Simulation summary

With r2SCAN meta-GGA, we obtain for Ag$_{7}$Te$_{6}$F$_{31}$ in P1 a V/N of 15 A^3/atom.
Experiment gives TmVO4 (I41/amd) a volume of 12.66 Å³/atom (diffraction). With r2SCAN meta-GGA, we obtain for scheelite-type thulium vanadate a V/N of 11 A^3/atom.
With r2SCAN meta-GGA, we obtain for TaCrGa in Imma a V/N of 15 A^3/atom.
With r2SCAN meta-GGA, we obtain for Sc$_{5}$MgRh$_{6}$ in Immm a V/N of 16 A^3/atom.
Calculations on YZrP2 in R-3m with r2SCAN meta-GGA yield a V/N of 20 A^3/atom.
With r2SCAN meta-GGA, we obtain for La$_{2}$MgIr$_{4}$Sn$_{3}$ in P$\bar{4}$m2 a V/N of 22 A^3/atom.
With r²SCAN+rVV10, we obtain for C$_{14}$H$_{18}$N$_{4}$O$_{2}$ in P$\bar{1}$ a V/N of 9 A^3/atom.
Calculations on Y$_{3}$Bi$_{2}$Te in Immm with r²SCAN+rVV10 yield a V/N of 30 A^3/atom.